First-principles data

According to r²SCAN, HfTaPd2Si4 (Pm, No. 6) (under biaxial strain of +1% in the (100) plane) has an average volume per atom of 16.1 Å3/atom.
Experiment gives ZnSe (P63mc) a volume of 22.39 Å³/atom (diffraction). According to PET-OMAD-S (machine-learned potential), wurtzite zinc(II) selenide (P63mc, No. 186) has an average volume per atom of 22.4 Å3/atom.
According to LDA, Mo2Co (Fm-3m) (at 1.5 GPa) has an average volume per atom of 14.8 Å3/atom.
According to r²SCAN, zinc-blende magnesium selenide (F-43m, No. 216) has an average volume per atom of 26.2 Å3/atom.
According to PBEsol, ordered Sc0.5Ga0.5N (P4/mmm, No. 123) has an average volume per atom of 10.5 Å3/atom.
According to RPBE, Na2LiSc3S6 (P2/m) (at 10 GPa) has an average volume per atom of 17.1 Å3/atom.
In the lab, unstrained AlSb (F-43m) shows a volume of 28.86 Å³/atom (diffraction). At the PET-MAD-S 1.6+D3(BJ) (machine-learned potential) level, zinc-blende aluminum antimonide (under biaxial strain of +3% in the (111) plane) shows an average volume per atom of 30.4 Å3/atom.
At the r2SCAN+rVV10 level, ordered Mg0.6Zn0.4O (R-3m, No. 166) (pressurized to 4 GPa) shows an average volume per atom of 9.2 Å3/atom.